Ge2Pt3 [Cmcm, orthorhombic] was studied in DFT (PBE), where its volume equals 17 Å³ per atom. When Ge2Pt3 (Pnma) is measured, the volume is 15.83 Å³/atom (diffraction).

MgO4Zn3 [P3m1, trigonal] was studied in MACE-MPA-0 (machine-learned potential), where its volume equals 12 Å³ per atom.

Within r2SCAN meta-GGA, alpha-cesium lead triiodide is found to have a volume of 51 Å³ per atom. In the lab, CsPbI3 (Pnma) shows a volume of 44.39 Å³/atom (293 K, diffraction).

Within MACE-MPA-0 (machine-learned potential), CHfSiZr [Pmc21, orthorhombic] is found to have a volume of 14 Å³ per atom.

HfN2Zr [P4/mmm, tetragonal] was studied in DFT (PBE), where its volume equals 12 Å³ per atom.

Within PET-OMat-S (machine-learned potential), PbFCl-type praseodymium oxychloride [P4/nmm, tetragonal] is found to have a volume of 19 Å³ per atom. As measured, it has a volume of 18.63 Å³/atom (diffraction).

Within DFT (PBEsol), γ-Ge2N4Si is found to have a volume of 9 Å³ per atom.

Within revPBE, Li3Se2TeTl [P4/mmm, tetragonal] is found to have a volume of 28 Å³ per atom.

Within GFN1-xTB (tight binding), AlGaIn10N12 [I-42m, tetragonal] is found to have a volume of 16 Å³ per atom.

Within EAM (force field), AgAu3Mg4 [Im-3m, cubic] is found to have a volume of 19 Å³ per atom.

HfN4Nb2Zr [Pmm2, orthorhombic] was studied in r2SCAN meta-GGA, where its volume equals 11 Å³ per atom.

CdHg2Mg2S5 [I-4m2, tetragonal] was studied in PBE+D3, where its volume equals 25 Å³ per atom.

TiNiSi4 [R-3m] was studied in PET-OMat-S (machine-learned potential), where its volume equals 15 Å³ per atom.

MoSi2-type AlAu2 [I4/mmm, tetragonal] was studied in DFT (PBEsol), where its volume equals 16 Å³ per atom.

HgNa2Sn [F-43m, cubic] was studied in DFT (PBEsol), where its volume equals 23 Å³ per atom.

HfO6PbSrTi [Pmmm, orthorhombic] was studied in SevenNet-l3i5 (machine-learned potential), where its volume equals 13 Å³ per atom.